When LaBiTa2O8 (lanthanum bismuth tantalum oxide) in P1, no. 1 is calculated with HSE06, the calculated energy gap is 4.24 eV. When CsCuCdTe2 (cesium copper cadmium telluride) in I-4m2, no. 119 is calculated with r2SCAN, the calculated energy gap is 1.53 eV. When LiAlBr4 in I-4 is calculated with HSE06, the calculated energy gap is 5.77 eV. When VNiB3 (vanadium nickel boride) in Cmcm, no. 63 is calculated with r2SCAN, the calculated energy gap is 0.00 eV. When spinel ZnSc2Se4 is calculated with r2SCAN, the calculated energy gap is 0.52 eV. When it is measured, the band gap is 1.33 eV (powder, band-to-band photoluminescence peak). We ran DD-r²SCANH with spin-orbit coupling on ferroelectric LiTaO3 in R3c, no. 161 and found that its calculated energy gap is 6.09 eV. In the lab, it shows a band gap of 4.7 eV. When CaRuBeH6 (calcium ruthenium beryllium hydride) in P3m1, no. 156 is calculated with r2SCAN, the calculated energy gap is 3.03 eV. We ran r²SCAN+rVV10 on NaCuSe (sodium copper selenide) in P63/mmc, no. 194 and found that its calculated energy gap is 0.50 eV. We ran r2SCAN on LiIr3 intermetallic in Imm2, no. 44 and found that its calculated energy gap is 0.00 eV. We ran r²SCANh on NaNbMoO6 in R3 and found that its calculated energy gap is 3.54 eV. When Ba(BF4)F in P3 is calculated with HSE06, the calculated energy gap is 9.26 eV. We ran DD-r²SCANH with spin-orbit coupling on CsBrF in I4/mmm and found that its calculated energy gap is 5.50 eV. We ran HSE06 on cubic Rb2GeF6 and found that its calculated energy gap is 8.77 eV. When NbOCl3 in P-421m, no. 113 is calculated with r2SCAN, the calculated energy gap is 3.24 eV. We ran HSE06 on AcGaO3 (actinium gallium oxide) in Pm-3m, no. 221 and found that its calculated energy gap is 5.03 eV. We ran PBEsol on Cs2OsO5 (cesium osmium oxide) in Pnma, no. 62 and found that its calculated energy gap is 0.68 eV.